MACE-MPA-0+D3(BJ) (machine-learned potential) gives cubic Al$_4$SbAs$_3$ (P$\bar{4}$3m, #215) (+1.5% (001) biaxial strain) (remark: without LO-TO splitting) a highest zone-center phonon frequency of 335 cm-1.

DFT-PBE gives a freestanding sheet of MoTe$_2$ (biaxially strained in plane by +1.2%) (remark: without LO-TO splitting) a highest zone-center phonon frequency of 284 cm-1.

LDA+U predicts that CdI2-type MnI$_2$ (remark: not the ground state; without LO-TO splitting) has a highest zone-center phonon frequency of 190 cm-1.

EAM (force field) gives rhombohedral Ti$_3$TaCo$_{12}$ (R$\bar{3}$m, #166) (remark: without LO-TO splitting) a highest zone-center phonon frequency of 342 cm-1.

DFT-PBEsol gives marcasite-type RuAs$_2$ (Pnnm, #58) ([010] axis strained uniaxially by +1.5%) (remark: without LO-TO splitting) a highest zone-center phonon frequency of 299 cm-1.

rigid-ion Morse (force field) gives tetragonal Ca$_2$SnTiO$_6$ (P4/mmm, #123) (remark: without LO-TO splitting) a highest zone-center phonon frequency of 836 cm-1.

PET-MAD-S 1.6 (machine-learned potential) gives B2 RuSi ([001] axis strained uniaxially by -4.5%) (remark: without LO-TO splitting) a highest zone-center phonon frequency of 270 cm-1.

PET-MAD-S 1.6 (machine-learned potential) predicts that δ′-NbN (P63/mmc) (+2.4% uniaxial strain along [0001]) (remark: without LO-TO splitting) has a highest zone-center phonon frequency of 602 cm-1.

DFT-PBE predicts that B2 NiAl (remark: without LO-TO splitting) has a highest zone-center phonon frequency of 289 cm-1.

PET-OMat-S (machine-learned potential) gives B31 NiSi (+1% (001) biaxial strain) (remark: without LO-TO splitting) a highest zone-center phonon frequency of 400 cm-1. In experiments on NiSi (Pnma), the highest zone-centre phonon is 398 cm⁻¹ (film, Raman scattering at room temperature).

rev-vdW-DF2 gives tetragonal LiInO$_2$ (P4/mmm, #123) (at p = 10 GPa) (remark: without LO-TO splitting) a highest zone-center phonon frequency of 722 cm-1.

DFT-PBEsol predicts that tetragonal ZnHgS$_2$ (P$\bar{4}$m2, #115) ([100] axis strained uniaxially by +0.75%) (remark: without LO-TO splitting) has a highest zone-center phonon frequency of 298 cm-1.

DFT-PBEsol gives orthorhombic Ta$_2$SiGe (Pmm2, #25) (+1.5% strain along the [010] axis, no transverse cell relaxation) (remark: without LO-TO splitting) a highest zone-center phonon frequency of 356 cm-1.

MACE-MPA-0 (machine-learned potential) gives Ti3Nb3C2N4 (P3m1) (remark: without LO-TO splitting) a highest zone-center phonon frequency of 606 cm-1.

DFT-PBE gives hexagonal Pd$_2$SeTe (P$\bar{6}$m2, #187) (+1% (0001) biaxial strain) (remark: without LO-TO splitting) a highest zone-center phonon frequency of 180 cm-1.

PBE+D3(BJ) predicts that rhombohedral BiSbTe$_3$ (R3m, #160) (-1.5% (0001) biaxial strain) (remark: without LO-TO splitting) has a highest zone-center phonon frequency of 163 cm-1. Experiment gives unstrained BiSbTe3 (alloy, R-3m) a highest zone-centre phonon of 155.5 cm⁻¹ (Raman).

Stillinger-Weber (force field) gives trigonal HgCdSe$_2$ (P3m1, #156) (shear strain of +4.5% between the [1$\bar{1}$00] and [0001] directions) (remark: without LO-TO splitting) a highest zone-center phonon frequency of 250 cm-1.

EAM (force field) predicts that L12 Au$_3$Cu (remark: without LO-TO splitting) has a highest zone-center phonon frequency of 155 cm-1.

DFT-PBEsol gives rutile HfO$_2$ (remark: without LO-TO splitting) a highest zone-center phonon frequency of 799 cm-1. Experimentally, HfO2 (monoclinic, P21/c) has a highest zone-centre phonon of 774 cm⁻¹ (highest Raman-active mode, Raman spectroscopy).

rev-vdW-DF2 gives 1T-TiSSe (P3m1, #156) (remark: without LO-TO splitting) a highest zone-center phonon frequency of 353 cm-1.

PET-MAD-S 1.6 (machine-learned potential) gives orthorhombic TiW (Cmmm, #65) (remark: without LO-TO splitting) a highest zone-center phonon frequency of 226 cm-1.

DFT-PBEsol predicts that wurtzite BeSe (-3% (0001) biaxial strain) (remark: without LO-TO splitting) has a highest zone-center phonon frequency of 587 cm-1. Measurements on BeSe (F-43m) find a highest zone-centre phonon of 501 cm⁻¹ (film, Raman scattering).

DFT (r2SCAN) gives rock-salt GeC (Fm$\bar{3}$m, #225) (+3% biaxial strain in (001), no Poisson relaxation) (remark: doubtful; without LO-TO splitting) a highest zone-center phonon frequency of 215 cm-1.

DFT-PBEsol gives rhombohedral ScGaN$_2$ (R$\bar{3}$m, #166) (remark: without LO-TO splitting) a highest zone-center phonon frequency of 640 cm-1.